Crystal, Space group, System, Method, Remark, Result, experiment
AuGaNi2, -, "(100) slab, ~9 Å thick, indexed on the ordered crystal's axes, outermost Ni replaced by Co", DFT (PBEsol), -, density of states N(E) averaged over approximately EF ± 0.2 eV 0.973 states/eV per atom; spin polarization P close to the Fermi level -49.55 %; highest spin moment of any atom 1.433 μB, -
rhombohedral NSnY2(11-20) surface, R-3m, 5.2 Å slab, mBEEF, -, work function Φ 3.0 eV, -
monoclinic AgAu6Zr, C2/m, "neutral Zr_Ag center, 32-atom supercell, referenced to the pure elements", HSE06 hybrid DFT, doubtful: it includes the strain energy of another functional's geometry, formation energy E_f -1.2 eV, -
orthorhombic Pb2Pt3Zn, Cmcm, -, HSE06 hybrid DFT, -, theoretical energy gap 0.0 eV, -
ZnV2O4, I41/amd, "Se substituting for Zn, 1 in 4", r2SCAN meta-GGA, not the ground state, "a-axis length 5.930 Å; c-axis lattice parameter 8.687 Å; doped-site bond distance d_avg, averaged over the 4 nearest neighbours 2.327 Å; change in cell volume per atom 3.964 %", -
tetragonal AuPd8(100) surface, I4/mmm, 12.4 Å slab, r2SCAN meta-GGA, -, average nearest-neighbor distance 2.722 Å; separation of the film's two opposite outermost atomic planes 10.94 Å; shortest interatomic contact 2.678 Å, -
tetragonal HfMg3Ni4, P4/mmm, "neutral H_i center, supercell size: 32 atoms", HSE06 hybrid DFT, -, density of states N(E) averaged over approximately EF ± 0.4 eV 0.430 states/eV per atom, -
orthorhombic SeSnTe(010) surface, Pnma, 6.0 Å slab, DFT (PBEsol), -, ionization energy 5.0 eV, -
monoclinic GeSeSn2Te3, Cm, -, r2SCAN meta-GGA, -, mean atomic volume 31 Å³ per atom, -
monoclinic La6NO5, C2/m, -, r2SCAN meta-GGA, -, a-axis length 6.331 Å; lattice parameter b 10.97 Å; c-axis lattice parameter 6.337 Å; D_calc 7.424 g/cm^3; average nearest-neighbor distance 2.569 Å; conventional-cell β 109.5 degrees, -
rhombohedral C5Ta2Ti3, R-3m, "neutral V_C center (next to 3 Ta and 3 Ti), supercell size: 40 atoms", DFT (PBEsol), -, density of states N(E) averaged over approximately EF ± 0.4 eV 0.268 states/eV per atom, -
hexagonal LaInO3 (lanthanum indate), P6_3/mmc, -, MACE-MPA-0+D3(BJ) (machine-learned potential), -, mean atomic volume 16 Å³ per atom, "LaInO3 (Pnma): volume 13.97 Å³/atom (295 K, diffraction)"
orthorhombic AgAu2Ca2In3Y, Amm2, -, MGGAC, -, theoretical energy gap 0.0 eV, -
hexagonal C3GaNb4, P6_3/mmc, "P_C center (site 1 of 2), 16.7% P-doped", DFT-LDA, -, density of states N(E) averaged over approximately EF ± 0.4 eV 0.399 states/eV per atom, -
tetragonal Ni4P2Sr(001) surface, P4_2/mnm, 8.7 Å slab, r2SCAN meta-GGA, -, density of states N(E) averaged over approximately EF ± 0.2 eV 0.852 states/eV per atom, -
monoclinic AgMg6Pt5(001) surface, P2/m, 20.5 Å slab, r2SCAN+D3(BJ), -, surface energy σ 1.7 J/m^2, -